Simulation summary

Li2Cr2O7 in C2/c by r²SCAN → volume 12.9 Å³ per atom
LiMg15Al2Te18 in P-1 by r²SCAN → volume 33.6 Å³ per atom
Pd3Au8In in P3m1 by r²SCAN → volume 17.1 Å³ per atom
Bi12ZnO20 in I23 by r²SCAN → volume 15.6 Å³ per atom
YAlSe2 in R-3m by r²SCAN+rVV10 → volume 25.9 Å³ per atom
Zr16N17 in R-3m by r²SCAN → volume 12.5 Å³ per atom
Ag2CdSiTeS3 in Cm by r²SCAN+rVV10 → volume 23.7 Å³ per atom
NaCdAlF6 in P6322 by r²SCAN+rVV10 → volume 12.4 Å³ per atom [measured: NaCdAlF6 (Pnma): volume 12.52 Å³/atom (diffraction)]
KSn2Sb2 in R-3m by r²SCAN → volume 34.0 Å³ per atom
dolomite CaMg(CO3)2 by r²SCAN → volume 10.6 Å³ per atom [measured: volume 10.71 Å³/atom (diffraction)]
Mo23Rh4Al3 in P4/mmm by r²SCAN → volume 15.2 Å³ per atom
Ta2Nb11Te26 in C2/c by r²SCAN+D4 → volume 29.1 Å³ per atom
ThHf2O6 in P21/c by HSE06 → volume 12.7 Å³ per atom
La2Te2O7 in Fd-3m by r²SCAN → volume 15.2 Å³ per atom
Cu3VSe4 in P-43m by r²SCAN → volume 21.7 Å³ per atom
Ba3PtO4 in I4/mmm by r²SCAN → volume 18.2 Å³ per atom
GaTi4Ge3Te4 in P-42m by r²SCAN → volume 21.5 Å³ per atom
VSbO4 in C2/c by r²SCAN+rVV10 → volume 12.8 Å³ per atom
KSc20Se30 in P2/m by r²SCAN → volume 26.6 Å³ per atom
SrLa3Cr2Ru2O12 in P1 by r²SCAN → volume 12.0 Å³ per atom
Rb2GeBr4 in P-1 by r²SCAN → volume 40.3 Å³ per atom
Rb3Ti8O17 in Cm by r²SCAN → volume 13.2 Å³ per atom
Ca3CdO4 in Cmmm by r²SCAN → volume 13.5 Å³ per atom
Ge2Se3S in I41/acd by r²SCAN+rVV10 → volume 26.8 Å³ per atom
La2SbS5 in Aea2 by r²SCAN → volume 27.2 Å³ per atom
Zr5Si4 in Pnma by r²SCAN → volume 18.5 Å³ per atom
Li8TlPb2BiO12 in C2 by r²SCAN → volume 10.9 Å³ per atom
Sc2MnB6 in Pbam by r²SCAN → volume 9.1 Å³ per atom
Ba2Sr3O(O2)4 in C2 by r²SCAN → volume 15.7 Å³ per atom
CaPbFeAlO5 in P212121 by r²SCAN+U → volume 12.8 Å³ per atom
CuFeGe2O6 in C2/c by r²SCAN+U → volume 11.4 Å³ per atom
Dy10TiSi9O34 in Cm by r²SCAN → volume 13.3 Å³ per atom